## As₂LaRu₂ (space group I4/mmm, No. 139)
PET-OMAD-S (machine-learned potential) results
bulk modulus: 117 GPa

## IIrTe (space group P3m1, No. 156)
PET-MAD-S 1.6+D3(BJ) (machine-learned potential) results
bulk modulus: 33 GPa

## ordered Ca₂PCl₀.₅I₀.₅ (space group R3̄m, No. 166)
DFT (PBEsol) results
bulk modulus: 38 GPa

## Au₇Sn (space group Fm3̄m, No. 225)
hybrid DFT (HSE06) results
bulk modulus: 131 GPa

## Ag₂Se₄W (space group I4̄2m, No. 121)
BEEF-vdW results
remark: doubtful: it relaxed to a cell whose proportions differ from the given one's by over 8%
bulk modulus: 11 GPa

## Al₇CdLa₂ (space group P4mm, No. 99)
PET-OMAD-S (machine-learned potential) results
bulk modulus: 66 GPa

## Al₄As₂NP (space group I4̄, No. 82)
DFT (PBEsol) results
bulk modulus: 97 GPa

## zirconium disulfide (space group P2₁/m, No. 11)
DFT (r2SCAN) results
bulk modulus: 81 GPa
lab value: ZrS2 (P-3m1): bulk modulus = 32.7 GPa (powder, synchrotron XRD without pressure medium)